Ti₂NbCN₂ [I4mm] by PET-OMat-S (machine-learned potential) (remark: without LO-TO splitting) -> highest Γ-point phonon frequency 669 cm^-1
ordered Si₀.₅Ge₀.₅ [Pmma], +1% (010) biaxial strain by PBEsol (remark: without LO-TO splitting) -> highest Γ-point phonon frequency 466 cm^-1; vs measured: Si0.5Ge0.5 (diamond-type random alloy, Fd-3m): highest zone-centre phonon = 490 cm⁻¹ (film, 300 K, Raman scattering)
MgCdSn₂O₄ [Pm] by MACE-MPA-0+D3(BJ) (machine-learned potential) (remark: without LO-TO splitting) -> highest Γ-point phonon frequency 564 cm^-1
C5Si [P3m1], +1.5% biaxial strain in the (0001) plane, other dimensions held by PBEsol (remark: without LO-TO splitting) -> highest Γ-point phonon frequency 1220 cm^-1